## HfTiGe₂Si₂ [C2, No. 5]
PET-OMat-S (machine-learned potential) results
arithmetic mean of the Voigt and Reuss shear moduli: 84.39 GPa
polycrystalline Young's modulus (Hill): 205.5 GPa
polycrystalline Poisson's ratio ν (Hill average): 0.218
v_L (polycrystal): 5.654 km s⁻¹
polycrystalline shear wave velocity: 3.397 km s⁻¹
Debye temperature derived from elastic moduli: 442.2 K

## 3C-SiC [F-43m]
PBEsol results
arithmetic mean of the Voigt and Reuss shear moduli: 185.4 GPa
polycrystalline Young's modulus (Hill): 435.5 GPa
total energy per atom referenced to the wurtzite (B4) structure: -2.34 meV per atom
polycrystalline Poisson's ratio ν (Hill average): 0.174
empirically estimated Vickers hardness: 28.00 GPa
experiment: shear modulus 186 GPa (β), Young's modulus 450 GPa (polycrystal, CVD, average of commercial grades), Poisson's ratio 0.16 (beta, ceramic, sintered, about 93% dense), Vickers hardness 26 GPa (β)

## NaBr [P63/mmc], started as wurtzite
AM05 results
arithmetic mean of the Voigt and Reuss shear moduli: 4.40 GPa
polycrystalline Young's modulus (Hill): 12.02 GPa
E − E(CsCl-type): -114.7 meV per atom
polycrystalline Poisson's ratio ν (Hill average): 0.366
experiment: NaBr (Fm-3m): shear modulus 11.6 GPa; NaBr (NaCl structure, Fm-3m): Poisson's ratio 0.264 (polycrystal, 298 K, Voigt-Reuss-Hill average of single-crystal constants, from single-crystal elastic constants); NaBr (cubic, Fm-3m): Young's modulus 28 GPa (293 K, polycrystalline average calculated from single-crystal elastic data)

## anatase-type SnO₂
SevenNet-0 (machine-learned potential) results
arithmetic mean of the Voigt and Reuss shear moduli: 39.79 GPa
polycrystalline Young's modulus (Hill): 108.7 GPa
elastic stiffness c11: 247.5 GPa
elastic stiffness c12: 71.65 GPa
elastic stiffness c13: 105.8 GPa
elastic stiffness c33: 165.8 GPa
experiment: SnO2 (P42/mnm): Young's modulus 263 GPa (298 K); SnO2 (cassiterite (rutile structure), P42/mnm): shear modulus 101.8 GPa (298 K, isotropic average)

## barium scandium tantalum oxide Ba₂ScTaO₆ [P4/mmm, No. 123]
PBEsol results
arithmetic mean of the Voigt and Reuss shear moduli: 100.5 GPa
polycrystalline Young's modulus (Hill): 249.3 GPa
elastic stiffness c11: 334.7 GPa
elastic stiffness c12: 88.69 GPa
elastic stiffness c13: 81.16 GPa

## cadmium mercury sulfide CdHgS₂ [P4̄m2, No. 115]
PBEsol results
arithmetic mean of the Voigt and Reuss shear moduli: 16.60 GPa
polycrystalline Young's modulus (Hill): 45.64 GPa
elastic stiffness c11: 89.65 GPa
elastic stiffness c12: 38.82 GPa
elastic stiffness c13: 54.74 GPa

## manganese gallium phosphide Mn₃GaP [Pm3̄m, No. 221]
SevenNet-l3i5 (machine-learned potential) results
remark: not the ground state
arithmetic mean of the Voigt and Reuss shear moduli: 19.24 GPa
polycrystalline Young's modulus (Hill): 49.58 GPa
elastic stiffness c11: 119.2 GPa
elastic stiffness c12: -0.96 GPa
elastic stiffness c44: 6.72 GPa

## ZrVN [Pmn21]
MACE-MPA-0 (machine-learned potential) results
arithmetic mean of the Voigt and Reuss shear moduli: 61.63 GPa
polycrystalline Young's modulus (Hill): 166.1 GPa
polycrystalline Poisson's ratio ν (Hill average): 0.347
v_L (polycrystal): 6.347 km s⁻¹
polycrystalline shear wave velocity: 3.069 km s⁻¹
Debye temperature derived from elastic moduli: 434.4 K

## CrFeB₇C [Pm, No. 6]
MACE-MPA-0 (machine-learned potential) results
arithmetic mean of the Voigt and Reuss shear moduli: 171.1 GPa
polycrystalline Young's modulus (Hill): 416.7 GPa

## Ga₇N₄As₃ [R3m, No. 160]
PET-OMAD-S (machine-learned potential) results
arithmetic mean of the Voigt and Reuss shear moduli: 42.19 GPa
polycrystalline Young's modulus (Hill): 111.2 GPa
elastic stiffness c11: 148.2 GPa
elastic stiffness c12: 81.29 GPa
elastic stiffness c13: 60.27 GPa
elastic stiffness c33: 223.8 GPa

## WSSe [P-3m1]
GFN1-xTB (tight binding) results
arithmetic mean of the Voigt and Reuss shear moduli: 38.44 GPa
polycrystalline Young's modulus (Hill): 94.75 GPa
elastic stiffness c11: 194.0 GPa
elastic stiffness c12: 29.75 GPa
elastic stiffness c13: 13.56 GPa

## strontium calcium oxide SrCaO₂ [R3̄m, No. 166]
rigid-ion Morse (force field) results
arithmetic mean of the Voigt and Reuss shear moduli: 52.00 GPa
polycrystalline Young's modulus (Hill): 132.0 GPa
elastic stiffness c11: 158.9 GPa
elastic stiffness c12: 54.11 GPa
elastic stiffness c13: 70.97 GPa
elastic stiffness c33: 147.1 GPa